First-principles data

[r2SCAN] hexagonal LaAuSn in P-62m, #189, spin-restricted: rigidity modulus = 26 GPa, Young's modulus (Y) = 70 GPa
[PBE] monoclinic Tm3Co4Ni3B2 in C2/m, #12: rigidity modulus = 76 GPa, Young's modulus (Y) = 196 GPa
[r2SCAN] CaCu5-type YFe5 in P6/mmm: rigidity modulus = 60 GPa, Young's modulus (Y) = 155 GPa
[r2SCAN] KBeSi in P-6m2: rigidity modulus = 14 GPa, Young's modulus (Y) = 37 GPa
[r2SCAN] cubic Ni2ZnGa in Fm-3m, #225: rigidity modulus = 41 GPa, Young's modulus (Y) = 115 GPa
[r2SCAN] monoclinic OsSbAs in P2/m, #10: rigidity modulus = 111 GPa, Young's modulus (Y) = 268 GPa
[r2SCAN] Li3ZnGe in R3m: rigidity modulus = 37.4 GPa, Young's modulus (Y) = 87 GPa
[r2SCAN] tetragonal CaBeC in P4/nmm, #129: rigidity modulus = 35 GPa, Young's modulus (Y) = 86 GPa
[r2SCAN] tetragonal Ta2RuB2 in P4/mbm, #127: rigidity modulus = 192 GPa, Young's modulus (Y) = 477 GPa
[r2SCAN] WC-type NbN: rigidity modulus = 226 GPa, Young's modulus (Y) = 553 GPa [experiment: NbN (hexagonal epsilon, P63/mmc): shear modulus 201 GPa (ceramic, 300 K, ultrasonic measurements); NbN (hexagonal): Young's modulus 480 GPa]
[r2SCAN] Ba2Co2Al2F3 in P4/nmm: rigidity modulus = 34 GPa, Young's modulus (Y) = 87 GPa
[r2SCAN] orthorhombic Ti5Be2B4 in Immm, #71: rigidity modulus = 155 GPa, Young's modulus (Y) = 357 GPa
[r2SCAN+rVV10] orthorhombic KNaP3 in Fmmm, #69: rigidity modulus = 8 GPa, Young's modulus (Y) = 22 GPa
[PBE] hexagonal SmMgTl in P-62m, #189: rigidity modulus = 36 GPa, Young's modulus (Y) = 88 GPa
[r2SCAN] rhombohedral Nb2CN in R3m, #160: rigidity modulus = 170.2 GPa, Young's modulus (Y) = 431 GPa
[r2SCAN] OsB in P-6m2, no spin: rigidity modulus = 233 GPa, Young's modulus (Y) = 579 GPa